First-principles data

SnGe [P63mc], +1.6% uniaxial strain along [11-20], other dimensions held by DFT-LDA (remark: without LO-TO splitting) → highest phonon wavenumber at q = 0 (without LO–TO splitting) 235 1/cm
monoclinic sodium chromium niobium sulfide NaCrNbS4 [P2/m, No. 10] by PET-OMat-S (machine-learned potential) (remark: without LO-TO splitting) → highest phonon wavenumber at q = 0 (without LO–TO splitting) 373 1/cm
trigonal silver aluminum telluride AgAlTe2 [P-3m1, No. 164] by DFT (PBEsol) (remark: without LO-TO splitting) → highest phonon wavenumber at q = 0 (without LO–TO splitting) 276 1/cm
CsW2N6 [Fd-3m] by PET-MAD-S 1.6 (machine-learned potential) (remark: without LO-TO splitting) → highest phonon wavenumber at q = 0 (without LO–TO splitting) 804 1/cm
trigonal cadmium mercury zinc sulfide CdHgZnS3 [P3m1, No. 156] by Stillinger-Weber (force field) (remark: without LO-TO splitting) → highest phonon wavenumber at q = 0 (without LO–TO splitting) 445 1/cm
tetragonal copper indium selenide CuInSe2 [P-4m2, No. 115], uniaxial ε_[001] = +3%, ε⊥ = 0 by DFT (PBE) (remark: without LO-TO splitting) → highest phonon wavenumber at q = 0 (without LO–TO splitting) 190 1/cm; vs lab value: unstrained CuInSe2 (I-42d): highest zone-centre phonon 212 cm⁻¹ (unpolarised far-infrared reflectivity)
cubic tin fluoride SnF2 [Fm-3m, No. 225], keeping the PbF2 lattice by DFT-LDA (remark: without LO-TO splitting) → highest phonon wavenumber at q = 0 (without LO–TO splitting) 216 1/cm
rock-salt InN, +0.8% (001) biaxial strain by RPBE (remark: without LO-TO splitting) → highest phonon wavenumber at q = 0 (without LO–TO splitting) 266 1/cm; vs lab value: InN (F-43m): highest zone-centre phonon 457 cm⁻¹ (film, Raman scattering)
rhombohedral cadmium zinc selenide CdZnSe2 [R3m, No. 160] by DFT (PBE) (remark: without LO-TO splitting) → highest phonon wavenumber at q = 0 (without LO–TO splitting) 199 1/cm
orthorhombic scandium aluminum nitride Sc2AlN3 [Immm, No. 71], -1.5% (001) biaxial strain by r2SCAN meta-GGA (remark: without LO-TO splitting) → highest phonon wavenumber at q = 0 (without LO–TO splitting) 653 1/cm
orthorhombic magnesium zinc oxide MgZnO2 [Pmc21, No. 26], [100] axis strained uniaxially by +2% by DFT (PBEsol) (remark: without LO-TO splitting) → highest phonon wavenumber at q = 0 (without LO–TO splitting) 544 1/cm
tetragonal In2ClI [P4/mmm, No. 123] by r2SCAN meta-GGA (remark: without LO-TO splitting) → highest phonon wavenumber at q = 0 (without LO–TO splitting) 76 1/cm
RuCoAl2 [P4/mmm], -0.8% biaxial strain in the (001) plane by DFT (PBEsol) (remark: without LO-TO splitting) → highest phonon wavenumber at q = 0 (without LO–TO splitting) 387 1/cm
rhombohedral yttrium aluminum oxide YAlO3 [R-3c, No. 167], +1.12% [0001]/[1-100] shear strain by DFT (PBEsol) (remark: without LO-TO splitting) → highest phonon wavenumber at q = 0 (without LO–TO splitting) 763 1/cm
YSc2Al3N6 [C2/m] by PET-OMAD-S (machine-learned potential) (remark: without LO-TO splitting) → highest phonon wavenumber at q = 0 (without LO–TO splitting) 696 1/cm
monoclinic Ge6SSe3Te2 [Cm, No. 8] by DFT (PBEsol) (remark: without LO-TO splitting) → highest phonon wavenumber at q = 0 (without LO–TO splitting) 237 1/cm